First-principles data

Q: What does r²SCAN give for Cr1 Cu3 Se3 Te1 (No. 160)?
A: The volume is 22.9 Å³ per atom.

Task: estimate the r²SCAN result for Bi1 Ca2 O6 Sc1 (No. 146).
Answer: static dielectric constant 16.3

Q: What does r²SCAN+rVV10 give for As1 Ga4 In2 N1 P4 (No. 1) (under biaxial strain of -0.5% in the (100) plane)?
A: The calculated band gap is 0.67 eV.

Task: estimate the r²SCAN result for ordered In₀.₂₅Ga₀.₅Al₀.₂₅P (No. 82).
Answer: elastic Debye temperature 423.7 K

Q: What does HSE06 give for ScSe (P63mc) (remark: doubtful: it includes the strain energy of another functional's geometry)?
A: The formation energy is -1.32 eV per atom.

Task: estimate the r²SCAN result for ordered ZnS₀.₄Se₀.₆ (No. 44) (uniaxially strained by +1.2% along [010]).
Answer: energy relative to the unstrained cell 0.833 meV/atom and uniaxial stress, positive in tension 1.034 GPa

Q: What does LDA give for Co2 Ir3 Rh1 Ta2 (No. 69) (remark: doubtful: it includes the strain energy of another functional's geometry)?
A: The formation energy is -0.55 eV per atom.

Task: estimate the r²SCAN result for CsSiS3 (P-1) (-0.75% uniaxial strain along [100]).
Answer: volume 28.3 Å³ per atom

Q: What does r²SCAN give for ordered Na₀.₅Li₀.₅HgI₃ (No. 8)?
A: The lattice constant a is 19.39 Å, the lattice constant b is 4.564 Å, the lattice constant c is 8.899 Å, the density is 5.146 g/cm³, the mean distance to the nearest neighbour is 2.854 Å and the β of the conventional cell is 102.2 °.

Q: What does WC give for As1 Bi1 Mg2 P2 (No. 1) (remark: doubtful: it includes the strain energy of another functional's geometry)?
A: The formation energy is -0.26 eV per atom.

Measurements on unstrained InSb (zincblende, F-43m) find a highest zone-centre phonon of 179.6 cm⁻¹ (300 K, polarized micro-Raman).
Q: What does PBEsol+D3(BJ) give for wurtzite InSb (+3% [0001]/[1-100] shear strain) (remark: without LO-TO splitting)?
A: The highest zone-center phonon is 183 cm⁻¹.

Q: What does GGA-PBEsol give for Li5 Pd1 (No. 189) (remark: without LO-TO splitting)?
A: The highest zone-center phonon is 429 cm⁻¹.

Task: estimate the WC result for K3Na3H4F2 (Cm).
Answer: calculated band gap 3.18 eV

Q: What does HSE06 give for TaPt2Ag (I4/mmm)?
A: The volume is 15.8 Å³ per atom.

Q: What does LAK give for Pt5Zn (P4/mmm)?
A: The formation energy is -0.22 eV per atom.

Q: What does PBEsol+D3 give for Cl1 P1 Se1 (No. 156)?
A: The electron effective mass is 0.27 electron masses.